Computed values

| Formula | Space group | System | Theory | Remark | Computed band gap [eV] | experiment |
|---|---|---|---|---|---|---|
| SbAl7P2As6 | #6 | - | LDA | - | 0.00 | - |
| T-YNbO4 | - | -2% biaxial strain in the (001) plane | HSE06 | - | 5.51 | unstrained YNbO4 (monoclinic fergusonite, C2/c): band gap = 4.55 eV (powder, UV-vis diffuse reflectance) |
| wadsleyite (Mg2SiO4) | #74 | +1.2% biaxial strain in the (001) plane | HSE06 | - | 6.50 | unstrained Mg2SiO4 (forsterite, Pnma): band gap = 8.7 eV (300 K, normal-incidence specular reflectance) |
| C6H4F4Br2P2 | #2 | at 4.5 GPa | RS-DDH | - | 4.00 | - |
| VSn3S5Se3 | #8 | - | r²SCAN | doubtful: the gap is so narrow that the bands may be crossed or inverted | 0.13 | - |
| CsLi2Cl3 | #115 | on the lattice of CsLi2Br3 | AM05 | - | 4.87 | - |
| Ir3NiSi2 | #72 | - | LAK | - | 0.00 | - |
| Ti5Co2 | #15 | - | HSE12s | - | 0.00 | - |